With PBE, we obtain for In2Ag4Cl5Br (No. 156) ((10-10) plane strained biaxially by +1%) a unit cell dimension c of 23.77 angstrom, a mass per unit volume of 3.893 g/cm3, an average nearest-neighbor distance ⟨dNN⟩ of 2.722 angstrom, a min. Ag–1NN distance of 2.601 angstrom, a distance from Ag to its farthest first-shell neighbor of 2.720 angstrom and a strain component in the direction normal to (10-10) of -1.370 %.
With PBEsol, we obtain for GaAl (No. 166) ((0001) plane strained biaxially by -2%) (remark: doubtful: the k-mesh, or the interpolation on it, may be too coarse) a unit cell dimension c of 14.29 angstrom, a mass per unit volume of 4.696 g/cm3, an average nearest-neighbor distance ⟨dNN⟩ of 2.879 angstrom, a min. Al–1NN distance of 2.879 angstrom, a distance from Al to its farthest first-shell neighbor of 2.905 angstrom and a strain component in the direction normal to (0001) of 5.066 %.
With PBE, we obtain for wurtzite MgTe (P63mc) (-3% biaxial strain in the (10-10) plane) a unit cell dimension c of 7.274 angstrom, a mass per unit volume of 3.774 g/cm3, an average nearest-neighbor distance ⟨dNN⟩ of 2.786 angstrom, a min. Te–1NN distance of 2.786 angstrom, a distance from Te to its farthest first-shell neighbor of 2.810 angstrom and a strain component in the direction normal to (10-10) of 3.064 %. Measurements on unstrained MgTe (hexagonal, P63mc) find a density of 3.86 g/cm³. Measurements on unstrained MgTe (wurtzite, P63mc) find a = 4.53, c = 7.34 Å.
Calculations on Zr2Nb2MoC5 (R-3m) (+1.5% biaxial strain in the (11-20) plane) with PBE yield a unit cell dimension c of 39.80 angstrom, a mass per unit volume of 7.260 g/cm3, an average nearest-neighbor distance ⟨dNN⟩ of 2.265 angstrom, a min. C–1NN distance of 2.228 angstrom, a distance from C to its farthest first-shell neighbor of 2.376 angstrom and a strain component in the direction normal to (11-20) of -0.912 %.
Calculations on monoclinic tungsten(VI) oxide (No. 14) with PBE yield a unit cell dimension c of 7.845 angstrom, a mass per unit volume of 6.709 g/cm3 and a β (conventional cell) of 90.00 degrees. Experimentally, it has a = 7.297, b = 7.528, c = 7.68 Å (monoclinic, powder, P21/n setting, XRD Rietveld refinement, on the paper's own axes) and a density of 7.27 g/cm³ (X-ray density).
Calculations on LiCdPO4 (No. 82) ((110) plane strained biaxially by -1.6%) with PBE yield a unit cell dimension c of 7.485 angstrom, a mass per unit volume of 3.750 g/cm3, an average nearest-neighbor distance ⟨dNN⟩ of 1.712 angstrom, a min. Cd–1NN distance of 2.221 angstrom, a distance from Cd to its farthest first-shell neighbor of 2.225 angstrom and a strain component in the direction normal to (110) of 1.692 %.
With PBEsol, we obtain for YRu3Si2 (No. 191) ((10-10) plane strained biaxially by +3%) a unit cell dimension c of 3.731 angstrom, a mass per unit volume of 7.641 g/cm3, an average nearest-neighbor distance ⟨dNN⟩ of 2.545 angstrom, a min. Si–1NN distance of 2.426 angstrom, a distance from Si to its farthest first-shell neighbor of 2.460 angstrom and a strain component in the direction normal to (10-10) of -2.603 %.
Calculations on ScRu2 (P63/mmc) (+0.75% biaxial strain in the (10-10) plane) with r2SCAN yield a unit cell dimension c of 8.695 angstrom, a mass per unit volume of 8.394 g/cm3, an average nearest-neighbor distance ⟨dNN⟩ of 2.663 angstrom, a min. Ru–1NN distance of 2.464 angstrom, a distance from Ru to its farthest first-shell neighbor of 2.653 angstrom and a strain component in the direction normal to (10-10) of -0.896 %. Experimentally, unstrained ScRu2 (MgZn2 type (C14), P63/mmc) has a = 5.195, c = 8.525 Å.
Calculations on TiMoGe (No. 160) with PBE (remark: doubtful) yield a unit cell dimension c of 10.49 angstrom.
With PBEsol, we obtain for Hf2ZrTiO8 (No. 111) (ε_[100] = +0.75%, uniaxial) a unit cell dimension c of 5.027 angstrom, a mass per unit volume of 8.123 g/cm3, an average nearest-neighbor distance ⟨dNN⟩ of 1.988 angstrom, a min. Ti–1NN distance of 1.861 angstrom, a distance from Ti to its farthest first-shell neighbor of 1.861 angstrom and an average transverse strain of -0.204 %.
Calculations on layered perovskite distrontium ruthenate (No. 139) (ε_[100] = -2%, uniaxial) with PBE yield a unit cell dimension c of 12.96 angstrom, a mass per unit volume of 5.845 g/cm3, an average nearest-neighbor distance ⟨dNN⟩ of 2.127 angstrom, a min. Sr–1NN distance of 2.459 angstrom, a distance from Sr to its farthest first-shell neighbor of 2.743 angstrom and an average transverse strain of 0.663 %. In the lab, unstrained Sr2RuO4 (K2NiF4 type, I4/mmm) shows a = 3.875, c = 12.728 Å and a density of 5.911 g/cm³.
Calculations on LiAu2Sb2 (No. 139) with PBE (remark: doubtful) yield a unit cell dimension c of 11.97 angstrom.
Calculations on SnSi4C5 (No. 160) ((10-10) plane strained biaxially by -1.5%) with PBEsol yield a unit cell dimension c of 38.62 angstrom, a mass per unit volume of 4.344 g/cm3, an average nearest-neighbor distance ⟨dNN⟩ of 1.882 angstrom, a min. C–1NN distance of 1.831 angstrom, a distance from C to its farthest first-shell neighbor of 2.037 angstrom and a strain component in the direction normal to (10-10) of 0.619 %.
With PBE, we obtain for CoZrO3 (R3c) a unit cell dimension c of 14.51 angstrom.
With PBE, we obtain for YSc2AlN4 (No. 119) (ε_[100] = +1.5%, uniaxial) a unit cell dimension c of 8.943 angstrom, a mass per unit volume of 4.561 g/cm3, an average nearest-neighbor distance ⟨dNN⟩ of 2.182 angstrom, a min. Y–1NN distance of 2.290 angstrom, a distance from Y to its farthest first-shell neighbor of 2.332 angstrom and an average transverse strain of -0.327 %.
With PBEsol, we obtain for hcp hafnium (No. 194) ((10-10) plane strained biaxially by +1.5%) a unit cell dimension c of 5.064 angstrom, a mass per unit volume of 13.51 g/cm3, an average nearest-neighbor distance ⟨dNN⟩ of 3.121 angstrom, a min. Hf–1NN distance of 3.121 angstrom, a distance from Hf to its farthest first-shell neighbor of 3.204 angstrom and a strain component in the direction normal to (10-10) of -1.056 %. Measurements on unstrained Hf (hcp, P63/mmc) find a = 3.19, c = 5.05 Å and a density of 13.29 g/cm³ (293 K).